First-principles data

According to DFT-PBE, NbZrCN (No. 123) has a calculated band gap of 0.00 eV.
According to SevenNet-l3i5 (machine-learned potential), tin-site gallium (site 1 of 2) in Sn<sub>2</sub>Si<sub>3</sub>C<sub>2</sub>Ge<sub>3</sub> (No. 1) (1 in 6) (remark: doubtful: it relaxed to a cell whose proportions differ from the given one's by over 8%) has a substitution energy of -0.74 eV.
According to MACE-MPA-0 (machine-learned potential), SnZnCo<sub>2</sub>(110) (No. 123) (8.6 Å film) has a surface energy of 1.00 J/m².
At the DFT-PBEsol level, pyrite-type CdS2 (Pa-3) shows a lattice constant a of 6.286 Å. Experimentally, CdS2 (Pa-3) has a = 6.303 Å (powder).
According to DFT (LDA), a neutral vacant germanium site in Mg<sub>2</sub>GeSiN<sub>4</sub> (No. 4) (32-atom cell, from the pure elements) has a formation energy of 9.97 eV.
According to DFT-PBEsol, AlVLi<sub>2</sub>O<sub>4</sub> (No. 59) (remark: without LO-TO splitting) has a highest zone-center phonon frequency of 701 cm⁻¹.
According to DFT (LDA), bismuth-site germanium in skippenite (Bi<sub>2</sub>Se<sub>2</sub>Te) (1 in 14) (remark: doubtful) has a net spin moment of the cell of 0.061 μB and a largest spin moment on one atom of 0.004 μB.
At the DFT-PBEsol level, titanium-site tantalum (site 1 of 3) in TiSiC<sub>2</sub> (No. 156) (1 in 9) shows a substitution energy of 0.35 eV.